[PBE+D3(BJ)] trigonal CdGeI6 (P312, #149), two-dimensional (2D) nanosheet, 4-layer (remark: doubtful): work function Φ = 5.98 eV
[LDA] SrPdZnSi2 (I-4m2), (100) surface, 8.5 Å film: work function Φ = 4.04 eV
[PBEsol] (001) monoclinic NiSSe surface (P21/c, #14), 11.4 Å thick film: work function Φ = 4.91 eV
[PBE] (110) tetragonal GeMoSi surface (I4mm, #107), 7.0 Å thick film: work function Φ = 4.21 eV
[PBEsol] (11-20) hexagonal C2NbV surface (P-6m2, #187), 6.1 Å thick film: work function Φ = 3.85 eV
[PBE] CoNiGeSi (Pmc21), (010) surface, 17.7 Å film: work function Φ = 4.31 eV
[PBE] AlB2, (10-11) slab, about 12 Å thick, with manganese in place of the outermost aluminum: work function Φ = 4.69 eV
[PBE] (100) orthorhombic MnP surface (Pnma, #62), 7.8 Å thick film: work function Φ = 4.86 eV
[LDA] NSc, (110) slab, about 10 Å thick, with titanium in place of the outermost scandium: work function Φ = 3.96 eV
[PBEsol] (100) tetragonal CSi4 surface (I-4m2, #119), 7.0 Å thick film (remark: doubtful: the cells may differ in a second way, such as a distortion that only some of them made, so their differences needn't come from the stated change): work function Φ = 4.81 eV
[PBE] (100) monoclinic AgIn surface (C2/m, #12), 7.3 Å thick film: work function Φ = 4.14 eV
[r2SCAN+rVV10] monoclinic MoNbS4 (Cm, #8), two-dimensional (2D) nanosheet, 2-layer: work function Φ = 6.22 eV
[rVV10] CoSBr (Pmmn), sheet, 1 layer: work function Φ = 5.90 eV
[PBE+D3(BJ)] 1T-S2Ta, two-dimensional (2D) nanosheet, 2-layer: work function Φ = 5.11 eV [observed: S2Ta (P-3m1): work function 5.2 eV]
[vdW-DF-C09] (100) orthorhombic Si4TaW surface (Cmmm, #65), 6.9 Å thick film: work function Φ = 4.22 eV
[RPBE] MgTiAgTl (F-43m), (110) surface, 12.0 Å film: work function Φ = 3.98 eV
[PBE] (010) monoclinic CoNa2O4Ru surface (C2/m, #12), 6.1 Å thick film: work function Φ = 3.43 eV
[SCAN] (111) cubic In3Lu surface (Pm-3m, #221), 5.2 Å thick film: work function Φ = 3.80 eV
[PBE] (010) orthorhombic Si2TaTi surface (Pmc21, #26), 5.0 Å thick film: work function Φ = 4.52 eV
[PBE] AlAs, (11-20) slab, about 9 Å thick, with phosphorus in place of the outermost arsenic: work function Φ = 5.17 eV
[LDA] ScS, (110) film, about 9 Å thick, with Pb for the outermost Sc: work function Φ = 3.40 eV
[LDA] (100) orthorhombic Co2NiSi6 surface (Immm, #71), 5.7 Å thick film: work function Φ = 5.06 eV
[PBEsol] Cu2Al3 (P-3m1), (10-10) surface, 10.8 Å film: work function Φ = 4.52 eV
[PBE] ZrTi3N4 (C2/m), (010) surface, 6.1 Å film: work function Φ = 3.09 eV
[PBE] (100) orthorhombic ordered W0.5Mo0.5 surface (Cmmm, #65), 7.9 Å thick film: work function Φ = 4.04 eV
[PBEsol] (001) orthorhombic SnTi3 surface, 4.7 Å thick film: work function Φ = 4.32 eV
[PBEsol] (100) orthorhombic TaW surface (Cmmm, #65), 6.4 Å thick film: work function Φ = 4.13 eV
[LDA] MgCuAl2, (001) film, about 14 Å thick, with Cd for the outermost Al: work function Φ = 3.97 eV
[PBEsol] Ti2SiGe (C2/m), (010) surface, 3.6 Å film: work function Φ = 3.88 eV
[PBE] Se2Ta, As on the Se site in a sheet, 1 out of 24: work function Φ = 5.39 eV
[optB86b-vdW] GeSb2Te4, neutral Te vacancy (next to 6 Sb) in a sheet, 28-atom cell (remark: doubtful): work function Φ = 4.51 eV
[PBEsol] TaWMoSi6 (Fmm2), (100) surface, 4.6 Å film: work function Φ = 4.55 eV